{"formula": "A15 Nb3Si", "sg": "Pm-3n", "case": "under 2 GPa", "xc": "DFT (PBEsol)", "volume [Å³ per atom]": 16.0, "expt.": "Nb3Si (Pm-3m) at ambient pressure: volume 18.79 Å³/atom (diffraction)"}
{"formula": "CaO6SrTi2", "sg": "P4/mmm", "case": "under 6 GPa", "xc": "DFT (PBE)", "volume [Å³ per atom]": 11.6}
{"formula": "Cu3NPd", "sg": "Pm-3m", "case": "under biaxial strain of +1.5% in the (110) plane", "xc": "DFT (PBEsol)", "volume [Å³ per atom]": 11.4}
{"formula": "Al5As5In2Sb2", "sg": "R3m", "xc": "PET-OMAD-S (machine-learned potential)", "volume [Å³ per atom]": 25.9}
{"formula": "AuSbS2", "sg": "P3m1", "case": "at 1 GPa", "xc": "PW91", "volume [Å³ per atom]": 26.2}
{"formula": "In3Lu", "sg": "Pm-3m", "case": "under biaxial strain of -3.6% in the (001) plane", "xc": "DFT (r2SCAN)", "volume [Å³ per atom]": 22.8, "expt.": "unstrained In3Lu (Pm-3m): volume 23.59 Å³/atom (diffraction)"}
{"formula": "AlFeLa2O6", "sg": "Fm-3m", "case": "under 5 GPa", "xc": "DFT (r2SCAN)", "volume [Å³ per atom]": 11.2}
{"formula": "CHf4N4Zr", "sg": "R3m", "xc": "SevenNet-l3i5 (machine-learned potential)", "volume [Å³ per atom]": 12.0}
{"formula": "WMoO6", "sg": "P4/mmm", "xc": "DFT (PBE)", "volume [Å³ per atom]": 14.0}
{"formula": "Pb2ZrTiO6", "sg": "R3m", "case": "+1% biaxial strain in the (0001) plane", "xc": "MACE-MPA-0+D3(BJ) (machine-learned potential)", "volume [Å³ per atom]": 13.9}
{"formula": "anatase (titanium dioxide)", "xc": "AM05", "volume [Å³ per atom]": 11.4, "expt.": "volume 11.35 Å³/atom (298 K, diffraction)"}
{"formula": "Cl3Li2N3NaSc3", "sg": "Cm", "case": "under biaxial strain of +2.4% in the (010) plane", "xc": "DFT (PBEsol)", "volume [Å³ per atom]": 15.2}
{"formula": "cementite (Fe3C)", "sg": "Pnma", "xc": "DFT (r2SCAN)", "volume [Å³ per atom]": 9.6, "expt.": "volume 9.68 Å³/atom (180 K, diffraction)"}
{"formula": "Nb2Se7TeW2", "sg": "P3m1", "xc": "PBE+D3(BJ)", "volume [Å³ per atom]": 20.9}
{"formula": "WMn", "sg": "R-3m", "xc": "PET-OMat-S (machine-learned potential)", "remark": "not the ground state", "volume [Å³ per atom]": 14.0}
{"formula": "GeSiO4", "sg": "Ima2", "xc": "rigid-ion Morse (force field)", "volume [Å³ per atom]": 21.2}